Simulation summary

compound; symmetry; case; functional; remark; mean atomic volume [Å³/atom]; expt.
LuPtP; Amm2; -; r2SCAN meta-GGA; -; 18.2; -
ScMoFe4 intermetallic; F-43m, cubic; -; OFR2; doubtful; 12.9; -
Pb3SiGe4; Amm2, orthorhombic; -; PET-MAD-S 1.6 (machine-learned potential); -; 29.2; -
Ti3Ir2CoAl3 intermetallic; P-62m, hexagonal; -; MACE-MPA-0 (machine-learned potential); -; 14.8; -
NSe2O; P-1, triclinic; P = 1 GPa; r2SCAN+D3(BJ); -; 18.3; -
Cu4SnSiS6; Cm, monoclinic; -; HISS; -; 19.0; -
Hf2SnS4Se2; Cm, monoclinic; -; r2SCAN+D3(BJ); -; 23.8; -
Hf2Au3Rh intermetallic; P4mm, tetragonal; -; r2SCAN+D3(BJ); -; 17.5; -
Nb3Co2Cu intermetallic; P-3m1, trigonal; uniaxial strain ∥ [11-20]: +2%; DFT (PBEsol); -; 14.1; -
ruthenium boride RuB; P63/mmc, hexagonal; -; revTPSS; -; 10.0; -
vanadium chromium boride VCr3B2; Fmm2, orthorhombic; -; HISS; -; 9.2; -
Mg2SnSiO6; C2/m; -; r2SCAN meta-GGA; -; 9.5; -
fluorite-type CoSi2; Fm-3m; -; PET-OMAD-S (machine-learned potential); -; 12.5; volume = 12.87 Å³/atom (diffraction)
Ti2AgAl8 intermetallic; P4/mmm, tetragonal; -; r2SCAN meta-GGA; -; 16.4; -
titanium zirconium nitride TiZr2N; Immm, orthorhombic; -; r2SCAN+D3(BJ)-ATM; -; 16.8; -
RbTaSI2Cl2; C2, monoclinic; -; DFT-LDA; -; 30.5; -
AlB3P2Sb2; Cmm2; at 3 GPa; DFT (PBEsol); -; 16.3; -
magnesium silver indium selenide Mg2AgInSe4; I-42m, tetragonal; ε_biax = +0.75% in the (100) plane; HSE06 hybrid DFT; -; 27.4; -
rubidium sodium indium fluoride Rb2NaInF6; I4/m, tetragonal; ε_biax = +1.2% in the (110) plane; BLYP+D3(BJ); -; 17.1; -
PdCo2Sn4 intermetallic; R-3m, rhombohedral; -; BEEF-vdW; -; 19.8; -
zirconium titanium silicide ZrTi3Si4; Cm, monoclinic; -; SG4; -; 15.3; -
TiV3 intermetallic; P4/mmm, tetragonal; -; r2SCAN meta-GGA; -; 14.2; -
MgSnSeO6; P312, trigonal; -; DFT (PBEsol); -; 11.1; -
Tl2HgSiSe4; I-42m, tetragonal; -; r2SCAN meta-GGA; -; 27.7; -